DFT results

When Ta7Co in Pm-3 is calculated with mBEEF, the average volume per atom is 16.7 Å³/atom.
When MgBeZn2S4 in I-42m is calculated with MACE-MPA-0 (machine-learned potential), the average volume per atom is 19.2 Å³/atom.
We ran r2SCAN meta-GGA on SrCa3Po4 in Pm-3m (+1% biaxial strain in the (110) plane) and found that its average volume per atom is 36.9 Å³/atom.
When NiFeCo6 in Cmmm is calculated with MEAM (force field), the average volume per atom is 11.2 Å³/atom.
We ran r2SCAN meta-GGA on Al2InAs3 in Cmc21 (+0.75% uniaxial strain along [001]) and found that its average volume per atom is 24.6 Å³/atom.
We ran DFT (PBEsol) on Ag4Au4Al in Cm, #8 ((001) in-plane biaxial strain of -2%) and found that its average volume per atom is 16.4 Å³/atom.
We ran DFT-LDA on CoPtPdSi3 in P4mm and found that its average volume per atom is 12.6 Å³/atom.
When Hg4SSe2Te in Pmm2 (at 2 GPa) is calculated with Stillinger-Weber (force field), the average volume per atom is 27.6 Å³/atom.
We ran SevenNet-l3i5 (machine-learned potential) on RuPtGe2Si2 in R-3m, #166 and found that its average volume per atom is 16.5 Å³/atom.
When Pb3Cd2S3Te2 in R3m, #160 ([1-100] axis strained uniaxially by +3%) is calculated with r2SCAN meta-GGA, the average volume per atom is 27.5 Å³/atom.
We ran DFT (PBEsol) on TaTiW2 in Pm-3m and found that its average volume per atom is 16.1 Å³/atom.
When LaPdPb in P-6m2 is calculated with SCAN+rVV10, the average volume per atom is 25.3 Å³/atom.
When Ba4Sr6PdAu in Pmmm, #47 is calculated with DFT (PBEsol), the average volume per atom is 48.5 Å³/atom.
We ran BEEF-vdW on Ru4IrCo in P3m1, #156 and found that its average volume per atom is 13.6 Å³/atom.
We ran DFT (PBEsol) on ZrNb in Pmm2, #25 and found that its average volume per atom is 19.6 Å³/atom.
When Zr4MoN4 in I4/m, #87 ((001) in-plane biaxial strain of -1.5%) is calculated with MS-PBEl, the average volume per atom is 12.4 Å³/atom.
When In5GaN3As3 in P3m1, #156 (under an applied pressure of 5 GPa) is calculated with r2SCAN meta-GGA, the average volume per atom is 16.3 Å³/atom.
Experiment gives Pd3Sn (Pm-3m) a volume of 15.61 Å³/atom (diffraction). We ran DFT (PBEsol) on Pd3Sn in Fm-3m, #225 and found that its average volume per atom is 15.8 Å³/atom.
When Ta5C3Sb2 in R-3m, #166 is calculated with HSE06 hybrid DFT, the average volume per atom is 14.6 Å³/atom.
We ran r2SCAN+D3(BJ) on PF5 in P4/n and found that its average volume per atom is 12.1 Å³/atom.
When La2Co2PbGe3Si2 in Ima2, #46 is calculated with MACE-MPA-0 (machine-learned potential), the average volume per atom is 19.6 Å³/atom.
When In5N3As2 in I4/mmm, #139 (under an applied pressure of 6 GPa) is calculated with PET-OMAD-S (machine-learned potential), the average volume per atom is 16.5 Å³/atom.
We ran DFT (PBEsol) on Mg2GeSiN4 in I-42m, #121 and found that its average volume per atom is 11.1 Å³/atom.
When Ba2BiBr in R-3m, #166 ((0001) in-plane biaxial strain of -2%) is calculated with DFT (PBEsol), the average volume per atom is 41.0 Å³/atom.
We ran GFN1-xTB (tight binding) on Ti3TaC3 in Cmcm, #63 ((010) in-plane biaxial strain of +0.8%) and found that its average volume per atom is 10.6 Å³/atom.
In experiments on AgFeS2 (I-42d), the volume is 20.62 Å³/atom (diffraction). We ran HSE06 hybrid DFT on silver iron sulfide in I-4, #82 and found that its average volume per atom is 21.4 Å³/atom.
When TaIr3O8 in R-3, #148 is calculated with TM, the average volume per atom is 10.1 Å³/atom.
When HfZr2Pt4Ge4 in Immm, #71 is calculated with r2SCAN+rVV10, the average volume per atom is 17.0 Å³/atom.
When CsRbCa2As2 in P4mm, #99 is calculated with DFT (PBEsol), the average volume per atom is 35.1 Å³/atom.
We ran DFT (PBEsol) on Cr4Mo3 in C2/m, #12 and found that its average volume per atom is 13.1 Å³/atom.
When La2RhNiB2N2 in P-4m2, #115 is calculated with PET-OMat-S (machine-learned potential), the average volume per atom is 13.6 Å³/atom.
We ran r2SCAN meta-GGA on Sc4IrNi2Zn in R-3m, #166 ([1-100] axis strained uniaxially by -0.5%) and found that its average volume per atom is 16.6 Å³/atom.